Computed values

Within DFT (PBEsol), TaTiSi4 (space group Amm2) is found to have a calculated electronic band gap of 0.00 eV. An ultrathin sheet of GeBiInTe4 (biaxially strained in plane by +1%) was studied in DFT (PBE), where its calculated electronic band gap equals 0.49 eV. Li8SnO6 (space group P63cm) was studied in DFT-LDA, where its calculated electronic band gap equals 2.52 eV. Within HSE06@PBE, Y3AlO6 (space group R3) ((0001) in-plane biaxial strain of +0.8%) is found to have a calculated electronic band gap of 6.29 eV. Pt2NiCu (space group P-6m2) was studied in r2SCAN meta-GGA, where its calculated electronic band gap equals 0.00 eV. CO2 (space group Fd-3m) was studied in PBEsol+U, where its calculated electronic band gap equals 4.03 eV. Experiment gives LiCaAlF6 (P-31c) an optical gap of 11.07 eV (VUV absorption edge at 112 nm). Within GLLB-SC, LiCaAlF6 (space group P-31m) is found to have a calculated electronic band gap of 6.83 eV. Within PBE+U, Sr2TiIrO6 (space group I4/m) is found to have a calculated electronic band gap of 0.00 eV. Within DFT (PBE), Mn3Sb (space group Pm-3m) is found to have a calculated electronic band gap of 0.00 eV. Within r2SCAN meta-GGA, Hf2TiGeSi4 (space group Pm) is found to have a calculated electronic band gap of 0.00 eV. Within RPBE, Hf2ZrCN2 (space group C2) (Imm2 configuration) is found to have a calculated electronic band gap of 0.00 eV. In experiments on WMoS2Se2 (alloy, P63/mmc), the optical gap is 1.74 eV (nanostructure, UV-Vis absorbance). Within r2SCAN meta-GGA, WMoS2Se2 (space group Pm) is found to have a calculated electronic band gap of 0.89 eV. Si2CN4 (space group Aea2) ((001) in-plane biaxial strain of -2.4%) was studied in DFT (PBEsol), where its calculated electronic band gap equals 4.34 eV. NbW2Mo3 (space group Cmm2) ((010) in-plane biaxial strain of +3%) was studied in revPBE, where its calculated electronic band gap equals 0.00 eV. NiCu (space group Cmmm) (under 6 GPa pressure) was studied in DFT (PBE), where its calculated electronic band gap equals 0.00 eV. Within DFT (PBE), WMoSi4 (space group C2/m) (+3% shear strain between [001] and [010]) is found to have a calculated electronic band gap of 0.00 eV.